{"formula": "RbCaSbBr6", "sg": "P-31c, trigonal", "xc": "DFT-PBEsol", "calculated band gap Eg [eV]": 3.2}
{"formula": "Ga5Al3Sb6As2", "sg": "Cm", "xc": "B1WC", "calculated band gap Eg [eV]": 1.2}
{"formula": "Ag2GeS3", "sg": "Cmc21, orthorhombic", "case": "(100) biaxial strain, ε = +0.8%", "xc": "DFT-HSE06", "calculated band gap Eg [eV]": 1.7, "observed": "Ag2GeS3 (Cmc21): optical gap 2.04 eV (extrapolated as for an indirect gap, at an unstated temperature, by diffuse reflectance, on a polycrystalline sample)"}
{"formula": "C2F6Te", "sg": "P21/m, monoclinic", "xc": "GW (G₀W₀@HSE06)", "calculated band gap Eg [eV]": 5.6}